DFT results

PET-MAD-S 1.6 (machine-learned potential) predicts that orthorhombic ZrMoGeSi3 (Amm2, orthorhombic) has a volume per atom of 15.1 Å3/atom. PBE predicts that a freestanding sheet of Hf2SnS5Se has an electron effective mass of 0.46 mₑ. MACE-MPA-0 (machine-learned potential) predicts that Ti2AgZn (P4/mmm) has a lowest zone-center optical phonon frequency (negative if imaginary) of 95.14 cm-1. PBEsol predicts that hexagonal cadmium(II) sulfide (under uniaxial strain of -2.4% in the [0001] direction) has a mean transverse strain ε_trans of 0.795 %. PBEsol gives Al5P2As2Sb (Imm2) an electron effective mass of 0.35 mₑ. r²SCAN predicts that cubic VFe (Pm-3m, cubic) (remark: doubtful) has a net spin moment of 0.39 μB per atom. Experiment gives it a net moment of 0.41 μB/atom (roughly). SevenNet-0 (machine-learned potential) predicts that cubic Pb2HfTiO6 (Fm-3m, cubic) has a compression modulus of 169 GPa. r²SCAN+D3(BJ) predicts that monoclinic TaSnPt2Te8 (P2/m, monoclinic) ((001) in-plane biaxial strain of +1.5%) has a maximum first-shell bond length around tin of 2.974 angstrom and a strain component in the direction normal to (001) of -1.170 %. PET-MAD-S 1.6 (machine-learned potential) gives cubic Bi3AlN4 (P-43m, cubic) a lowest zone-center optical phonon frequency (negative if imaginary) of -169.6 cm-1. PBEsol gives orthorhombic ZnVCrO4 (Imma, orthorhombic) a density of states N(E) averaged over approximately EF ± 0.4 eV of 0.310 states/eV per atom, a degree of spin polarisation around EF of -95.19 % and a largest single-site spin moment (m_max) of 2.636 Bohr magnetons. PET-OMAD-S (machine-learned potential) predicts that Pb10S9Se (C2/m) has a formation enthalpy of -0.55 eV atom⁻¹. SevenNet-0 (machine-learned potential) gives Nb6Zn7 (R-3m) (-4.5% biaxial strain in the (0001) plane, other dimensions held) a total energy per atom referenced to zero strain of 71.82 meV per atom and an average in-plane stress (tensile positive) of -18.27 GPa.